DFT results

Within B3PW91, tetragonal Gd1 H1 S1 (P4/nmm, tetragonal) is found to have a largest spin moment on one atom of 6.853 μB.

Experimentally, Bi1 Cr1 O3 (monoclinic distorted perovskite, C2/c) has an ordered moment of 2.55 μB (powder, for Cr, neutron diffraction). Within HSE06, cubic Bi1 Cr1 O3 (Pm-3m, cubic) (remark: not the ground state) is found to have a largest spin moment on one atom of 2.507 μB.

triclinic As2 Fe3 O8 (P-1, triclinic) (biaxial ε<sub>∥</sub> = -2%, (001) plane) was studied in r2SCAN+rVV10, where its largest spin moment on one atom equals 3.482 μB.

hexagonal S8 V1 W3 (P-6m2, hexagonal) was studied in HSE06, where its largest spin moment on one atom equals 1.142 μB.

Within mTASK, trigonal manganese selenide (P-3m1, trigonal) (biaxial ε<sub>∥</sub> = -2%, (0001) plane) is found to have a largest spin moment on one atom of 4.522 μB.

Within HSE03, rhombohedral Ba1 Fe1 O6 Sc2 (R-3, rhombohedral) is found to have a largest spin moment on one atom of 2.032 μB.

Within r2SCAN+rVV10, rhombohedral Co1 F6 Sr1 (R-3m, rhombohedral) is found to have a largest spin moment on one atom of 3.471 μB.

FeWO4Cl (Pmmn) (spins 90° spiral) was studied in rev-vdW-DF2, where its largest spin moment on one atom equals 3.886 μB and its energy relative to the parallel start equals -17.54 meV per Fe atom.

When Mn3N2 (I4/mmm) is measured, the ordered moment is 3.4 μB (for Mn, 11 K, neutron powder diffraction). Within HSE06, η-manganese(II) nitride (alternating spin-up and spin-down (100) planes) is found to have a largest spin moment on one atom of 4.018 μB.

tetragonal Br4 K2 Mn1 (I4/mmm, tetragonal) (fixed Rb<sub>2</sub>MnBr<sub>4</sub> cell) was studied in PBEsol+SOC, where its largest spin moment on one atom equals 4.428 μB and its largest orbital moment on one atom, in size equals 0.008 μB.

triclinic F4 Mn1 Zn1 (P1, triclinic) was studied in r2SCANh (remark: not the ground state), where its largest spin moment on one atom equals 4.452 μB.

Within HSE06, rhombohedral Mn1 Na2 O6 Te1 (R3, rhombohedral) (FM state) is found to have a largest spin moment on one atom of 2.961 μB.

cubic Ni1 O4 Sr2 (Fd-3m, cubic) was studied in HSE06, where its largest spin moment on one atom equals 2.063 μB.

Within N12, rhombohedral Ge1 Ni1 O3 (R-3, rhombohedral) (R-3 chemical order, 25% hetero-pairs) is found to have a largest spin moment on one atom of 1.518 μB.

Within HSEsol, rhombohedral Br6 Mg1 V1 (R-3, rhombohedral) (biaxial ε<sub>∥</sub> = +1.5%, (0001) plane) (remark: doubtful: the run may have ended in a false, metastable or unconverged electronic or spin state) is found to have a largest spin moment on one atom of 1.660 μB.

orthorhombic C<sub>6</sub>H<sub>15</sub>Cl<sub>3</sub>CuN<sub>2</sub>O (Pna2<sub>1</sub>, orthorhombic) (pressure: 1 GPa) was studied in B1WC, where its largest spin moment on one atom equals 0.626 μB.

Within GGA-PBEsol, Fe2P2O7 (C2/m) (+1% uniaxial strain along [010], other dimensions held) is found to have a largest spin moment on one atom of 3.606 μB, an energy relative to the unstrained cell of 0.381 meV/atom and a uniaxial stress, positive in tension of 1.655 GPa.

Within r2SCAN+rVV10, monoclinic Br5 I1 Mg2 Mn1 (Cm, monoclinic) (alternating spin-up and spin-down (010) planes) is found to have a largest spin moment on one atom of 4.593 μB and an energy relative to the ferromagnetic start of 0.22 meV per Mn atom.

cubic Au1 Cu4 U1 (F-43m, cubic) (uniaxial strain ∥ [001]: +2.4%) was studied in GGA-PBEsol (remark: not the ground state; doubtful: a reported test of magnetic order or of stability may not show what is said of it), where its largest spin moment on one atom equals 1.379 μB.

Within LDA+U, CuCoP2O7 (C2) (at 4 GPa) is found to have a largest spin moment on one atom of 2.726 μB.

trirutile Ta<sub>2</sub>VO<sub>6</sub> (biaxial ε<sub>∥</sub> = +1%, (001) plane) was studied in HSE06 (remark: not the ground state), where its largest spin moment on one atom equals 2.126 μB and its median energy of the optical transitions equals 6.132 eV.

trigonal O6 Ru1 Sr1 Te1 (P312, trigonal) was studied in r2SCAN+SOC, where its largest spin moment on one atom equals 1.527 μB and its largest orbital moment on one atom, in size equals 0.030 μB.

Within CAM-B3LYP, tetragonal Ba2 Cu1 O6 U1 (I4/mmm, tetragonal) is found to have a largest spin moment on one atom of 0.753 μB.

Within HSE06, rhombohedral Gd1 In1 S2 (R-3m, rhombohedral) is found to have a largest spin moment on one atom of 6.866 μB.